crystal & symmetry & system & method & remark & result & expt. \\
\hline
tetragonal Pt$_5$AlP & P4/mmm & - & r²SCAN & - & density 16.40 g/cm³; energy above competing phases -31 meV/atom; cohesive energy 5.72 eV/atom; states at Fermi level 0.12 per eV per atom & - \\
cubic W$_7$Cr & Im-3m & - & r²SCAN & - & density 17.99 g/cm³; energy above competing phases 77 meV/atom; cohesive energy 7.33 eV/atom; states at Fermi level 0.36 per eV per atom & - \\
antiperovskite Cr$_3$GaN & - & - & GGA-PBEsol & - & logarithmic mean energy of the phonons that couple 25.6 meV; London penetration depth without defects 58 nm; coherence length without defects 73 nm; spread of the superconducting gap over the Fermi surface 66 %; product of λ and the phonons' mean square energy 700 meV² & - \\
hexagonal MnPtGa & - & - & r²SCAN & - & volume 15 Å³ per atom & volume = 15.08 Å³/atom (diffraction) \\
ZrTi3N4 & R-3m & - & anisotropic Eliashberg theory in r2SCAN & - & superconducting temperature by anisotropic Eliashberg theory in r2SCAN 12.3 K & - \\
tetragonal Mg$_2$VO$_4$ & I4$_1$/amd & - & r2SCANh & - & computed least direct gap 1.57 eV; density 3.80 g/cm³; energy above competing phases 46 meV/atom & Mg2VO4 (spinel, Fd-3m): density = 3.66 g/cm³ (X-ray density) \\
monoclinic Ca$_2$NdNbO$_6$ & Pc & - & HSE06 & 4f levels left out & computed least direct gap 5.38 eV & - \\
AgMnF6 & P-1, no. 2 & - & the RPA on the spins' coupling (on r2SCAN+U's orbitals) & - & lead of parallel spins by the RPA -13 meV per magnetic atom & - \\
orthorhombic CaMg$_4$Au & Pmma & - & r²SCAN & - & computed band gap 0.0 eV & - \\
Na2Al2TeS3 & Fmm2 & - & HSE06 & - & computed least direct gap 3.86 eV & - \\
trigonal IrGe$_4$ & P3$_1$21 & - & r2SCAN+rVV10 & - & density 9.25 g/cm³; energy above competing phases 25 meV/atom; cohesive energy 4.91 eV/atom; states at Fermi level 0.24 per eV per atom & - \\
orthorhombic Sm$_2$Os$_2$Al & Immm & - & r²SCAN & - & volume 21 Å³ per atom & - \\
CaSnO3 & R-3 & - & r2SCAN, quasi-harmonic to first order & - & mean linear thermal expansion at 300 K by r2SCAN 6.8 10⁻⁶/K; mean linear thermal expansion from 300 to 1000 K by r2SCAN 8.2 10⁻⁶/K; mean Grüneisen parameter at 300 K by r2SCAN 1.11; thermal pressure coefficient at 300 K by r2SCAN 2.68 MPa/K; thermal expansion along a at 300 K by r2SCAN 5.5 10⁻⁶/K; thermal expansion along b at 300 K by r2SCAN 5.5 10⁻⁶/K & - \\
monoclinic Zr$_2$CuSi$_2$ & C2/m & element: Cu & r²SCAN & - & field gradient Vzz at Cu -1.75 10²¹ V/m²; asymmetry η of the gradient at Cu 0.90; quadrupole coupling of ⁶³Cu 9.30 MHz; quadrupole resonance frequency of ⁶³Cu 5.24 MHz & - \\
ilmenite-type NiMnO$_3$ & - & - & r2SCAN+U & - & density 5.67 g/cm³ & - \\
orthorhombic MnFe(111) & Pmma & - & r²SCAN & perhaps lowered by a distortion & surface energy 1.7 J/m² & - \\
Fe8O9 & P-1 & - & r2SCAN+U & - & net moment per magnetic atom with spins free to turn 0.00 μB & - \\
orthorhombic LiCN (lithium cyanide) & Pnma & - & r2SCAN, harmonic & - & lowest optical phonon at Γ (negative if imaginary) by r2SCAN 57 cm⁻¹; highest phonon at Γ without the LO shift by r2SCAN 2174 cm⁻¹; lowest phonon among the waves that double the cell (negative if imaginary) by r2SCAN 30 cm⁻¹; most imaginary phonon (negative, or 0 if there is none) by r2SCAN 0 cm⁻¹; top of the phonon spectrum by r2SCAN 2174 cm⁻¹; mean phonon frequency by r2SCAN 474 cm⁻¹ & - \\
rhombohedral perovskite PrNiO$_3$ & - & - & r²SCAN & - & volume 11 Å³ per atom & PrNiO3 (Pnma): volume = 11.09 Å³/atom (diffraction) \\
double perovskite NaCa$_2$IO$_6$ & - & - & HSE06 & - & computed band gap 5.0 eV & - \\
monoclinic TiNb$_2$C$_3$ & C2/m & - & the RPA on formation and cohesion (on r2SCAN's orbitals) & - & cohesive energy by the RPA 7.42 eV per atom & - \\
2H-indium monoarsenide & - & - & HSE06 & - & computed least direct gap 0.47 eV & InAs (wurtzite, P63mc): band gap = 0.44 eV (nanostructure, 300 K, polarized photocurrent spectroscopy) \\
monoclinic Mn$_2$Fe$_3$(112) & C2/c & - & r²SCAN & - & surface energy 1.9 J/m² & - \\
In2Ge2O7 & Fd-3m & - & r²SCAN & - & density 7.00 g/cm³; energy above competing phases -8 meV/atom; cohesive energy 4.79 eV/atom & - \\
rhombohedral Al$_2$Se$_3$ (dialuminum triselenide) & R-3c & - & HSE06 & - & computed band gap 2.1 eV & Al2Se3 (defect wurtzite, P63mc): band gap = 3.1 eV (300 K) \\
tetragonal ZnGaAlS$_4$ & I-4 & - & AFQMC on cohesion (against r2SCAN) & - & correction by AFQMC to the cohesive energy 0.08 eV per atom & - \\
orthorhombic NaB$_3$S$_5$ & Pna2$_1$ & - & HSE06 & - & computed band gap 3.7 eV & - \\
monoclinic CdAsP(13-1) & C2 & - & r2SCAN+rVV10 & - & surface energy 0.7 J/m² & - \\
tetragonal K$_4$Ta$_3$O$_{10}$ & I4/mmm & - & r²SCAN & - & bulk modulus 121 GPa & - \\
tetragonal Ni$_4$CuGa$_3$ & P4/mmm & - & r²SCAN & - & volume 12 Å³ per atom & - \\
trigonal BaSiTeO$_6$ & P312 & - & r2SCAN+rVV10 & - & density 5.20 g/cm³; energy above competing phases 4 meV/atom; cohesive energy 5.31 eV/atom & - \\
Zr5Bi & Cmmm & - & r²SCAN & - & density 7.89 g/cm³; energy above competing phases 54 meV/atom; cohesive energy 5.28 eV/atom; states at Fermi level 0.99 per eV per atom & - \\